At the DFT (PBE) level, strontium zirconium niobium oxide (Sr2ZrNbO6) (space group #123) (at 6 GPa) shows a volume of 13.5 Å³ per atom.

At the MS2 level, Cs2AuPBr6 (space group #123) shows a density of states within about 0.2 eV of the Fermi level of 0.130 states/eV per atom.

At the DFT (PBEsol) level, SbScS2Te (space group #44) shows a hole mass (harmonic mean over directions) of 0.722 m_e.

At the DFT (PBEsol) level, Cd2AsCl (space group R3m) (+2.4% biaxial strain in the (0001) plane, other dimensions held) shows a lowest optical phonon at the zone centre (negative if imaginary) of 21.50 cm⁻¹.

According to PET-OMat-S (machine-learned potential), ZrHf2C2Si (space group P3m1) (-3.6% biaxial strain in the (0001) plane) has an energy relative to the unstrained cell of 45.06 meV/atom and a mean in-plane stress, positive in tension of -14.00 GPa.

At the PBE+D3 level, ordered AgI0.5Br0.5 (space group #129) shows a volume of 26.5 Å³ per atom.

According to revPBE, SrFI (space group #194) has a lowest optical phonon at the zone centre (negative if imaginary) of 45.18 cm⁻¹.

At the PET-MAD-S 1.6 (machine-learned potential) level, gallium telluride (Ga7Te10) (space group #155) (+1% biaxial strain in the (0001) plane) shows an energy relative to the unstrained cell of 0.690 meV/atom and a mean in-plane stress, positive in tension of 0.327 GPa.

At the DFT (PBEsol) level, a 2D sheet of C (+2% biaxial strain in its plane) (remark: doubtful: the pseudopotential, basis or grid may have caused an error) shows an energy relative to the unstrained cell of 23.79 meV/atom.

According to SevenNet-l3i5 (machine-learned potential), zirconium nitride (Zr3N) (space group #182) has a volume of 18.5 Å³ per atom.

According to hybrid DFT (HSE06), cadmium chloride (CdCl2) (space group #58) (on the lattice of CaCl2) has a calculated smallest direct gap of 3.668 eV. In experiments on unstrained CdCl2 (R-3m), the band gap is 6.4 eV (single crystal, near-normal-incidence reflectance).

At the DFT (PBE) level, V3Hf2Ta3C8 (space group Pm) (+1% biaxial strain in the (100) plane) shows a volume of 11.0 Å³ per atom.

At the DFT (PBE) level, SnZr2GeO8 (space group Pmm2) shows a hole mass (harmonic mean over directions) of 1.392 m_e.

According to DFT (PBEsol), 8H-SiC (-1% biaxial strain in the (0001) plane) has a volume of 10.2 Å³ per atom. Measurements on unstrained SiC (8-layer polytype, P63mc) find a volume of 10.34 Å³/atom (diffraction).

According to DFT (PBE), GaPO4 (space group I-4) has a static dielectric constant of 4.8. Experiment gives GaPO4 (P3121) a static permittivity of 6.2 (single crystal, in the basal plane, 293 K, dielectric measurement at 50 kHz).

At the PBE0@PBE level, zircon-type LuPO4 (space group #141) shows a calculated smallest direct gap of 8.787 eV. Measurements on it find an optical gap of 8.6 eV (host exciton creation energy).

At the r²SCAN+rVV10 level, In2CTe (space group #160) shows a density of states within about 0.2 eV of the Fermi level of 0.011 states/eV per atom.

According to PBE+D3(BJ), WMo3S4Se4 (space group Pm) (-1% biaxial strain in the (001) plane) has a volume of 18.3 Å³ per atom.

At the DFT (r2SCAN) level, copper oxide (CuO) (space group #131) (+4.5% shear strain between [110] and [001]) shows a lowest optical phonon at the zone centre (negative if imaginary) of 177.1 cm⁻¹.

At the DFT (PBEsol) level, AgBi2S3Br (space group P21/m) (+2.4% uniaxial strain along [100], other dimensions held) shows a calculated smallest direct gap of 1.233 eV.

At the DFT (PBEsol) level, In3PAs2 (space group #119) (-1.5% biaxial strain in the (001) plane) shows a lowest optical phonon at the zone centre (negative if imaginary) of 47.51 cm⁻¹.

According to HSE06@PBE, beta-BiI (space group #12) (+0.5% biaxial strain in the (100) plane) has a calculated smallest direct gap of 1.066 eV. Measurements on BiI (C2/m) find a band gap of 0.12 eV (at 316 K, by angle-resolved photoemission, on a single crystal).

At the DFT-LDA level, NbC (space group F-43m) shows a volume of 13.7 Å³ per atom. Experimentally, NbC (Fm-3m) has a volume of 11.16 Å³/atom (diffraction).

According to revPBE, CsKF2 (space group P4/mmm) (remark: doubtful) has a hole mass (harmonic mean over directions) of 1.565 m_e.

According to DFT (PBE), thulium cobalt lead germanide (Tm2CoPbGe) (space group #12) has a volume of 21.4 Å³ per atom.

At the DFT (PBEsol) level, zirconium tungsten ruthenium silicide (Zr3WRu2Si3) (space group #38) shows a lattice constant a of 3.498 Å, a lattice constant b of 11.78 Å, a lattice constant c of 6.911 Å, a density of 8.674 g/cm³, a mean distance to the nearest neighbour of 2.565 Å and a shortest distance from Ru to its first shell of neighbours of 2.420 Å.

According to DFT (PBE), a sheet of Sb3GaSe4Te2 (+1% biaxial strain in its plane) has a mean distance to the nearest neighbour of 2.696 Å, a height between the outermost atoms of 7.917 Å, a shortest distance from Ga to its first shell of neighbours of 2.437 Å and a longest distance from Ga to its first shell of neighbours of 2.556 Å.

At the DFT (PBE) level, ordered Na0.5Li0.5BiF6 (space group #166) (remark: doubtful) shows a formation energy of -2.16 eV per atom.

According to MACE-MPA-0 (machine-learned potential), half-Heusler LuNiBi (space group #216) has a bulk modulus of 95 GPa.

According to DFT (PBEsol), GeSiN2O (space group #8) has a lattice constant a of 5.637 Å, a lattice constant b of 9.111 Å, a lattice constant c of 4.994 Å, a density of 3.748 g/cm³, a mean distance to the nearest neighbour of 1.712 Å and a β of the conventional cell of 90.50 °.

According to DFT (PBE), cesium indium niobium oxide (CsInNb2O7) (space group #123) has a formation energy of -2.14 eV per atom.

According to DFT (PBE), rock-salt TiC (space group Fm-3m) (-2% uniaxial strain along [001]) has a density of states within about 0.2 eV of the Fermi level of 0.150 states/eV per atom, an energy relative to the unstrained cell of 6.396 meV/atom and a uniaxial stress, positive in tension of -10.30 GPa.